Simulation summary

HSE gives rhombohedral barium metatitanate (+1.6% biaxial strain in the (0001) plane) a calculated band gap of 4.13 eV. In the lab, unstrained BaTiO3 (P4mm) shows a band gap of 3.25 eV.
GGA-PBE gives InGaAl3P5 (space group Imm2, orthorhombic) (-1.2% biaxial strain in the (010) plane) a calculated band gap of 1.32 eV.
r²SCAN gives wolfram (-1.5% biaxial strain in the (001) plane) a calculated band gap of 0.00 eV. As measured, unstrained W (Im-3m) has a band gap of 0 eV (a metal, no gap).
PBE+D2 gives ScAl3N4 (space group P-43m, cubic) a calculated band gap of 3.28 eV.
GGA-PBE predicts that Zn3Al2O6 (space group R3m, rhombohedral) has a calculated band gap of 1.86 eV.
rSCAN gives silicon(IV) oxide (space group P41212, tetragonal) (at 4 GPa) a calculated band gap of 6.67 eV. Experiment gives SiO2 (amorphous, fused silica) at ambient pressure a band gap of 9.0 eV (298 K).
GGA-PBEsol gives LiMnSeTe (space group Cm, monoclinic) (+3% uniaxial strain along [100]) a calculated band gap of 0.00 eV.
PBE+D3(BJ) gives Mg4SSe2Te (space group P3m1, trigonal) a calculated band gap of 1.58 eV.
GW (G₀W₀@PBE) predicts that Ge3SiO8 (space group P2/m, monoclinic) (+2.4% biaxial strain in the (010) plane, other dimensions held) has a calculated band gap of 3.68 eV.
HSE gives W3HfSe6Te2 (space group P-6m2, hexagonal) a calculated band gap of 0.00 eV.
HSE06@PBE gives K2TaNbO6 (space group Pm) (-3% biaxial strain in the (001) plane) a calculated band gap of 3.67 eV. As measured, unstrained KTa0.5Nb0.5O3 (alloy) has a band gap of 3.6 eV.
optB88-vdW gives Li2NiAlO4 (space group C2/m, monoclinic) (+1.5% biaxial strain in the (001) plane) a calculated band gap of 0.00 eV.
HSE06@PBE gives a sheet of YCl3 a calculated band gap of 6.74 eV.
PBEsol+D3(BJ) predicts that Al4S3Se3 (space group P2/m, monoclinic) has a calculated band gap of 0.56 eV.
HSE06@PBE predicts that Rb3CsCl3I (space group Pm-3m, cubic) (+1% uniaxial strain along [110]) has a calculated band gap of 5.37 eV.
GLLB-SC gives Sr2BN2Cl (space group R-3m, rhombohedral) (on the lattice of Sr2BN2Br) a calculated band gap of 5.15 eV.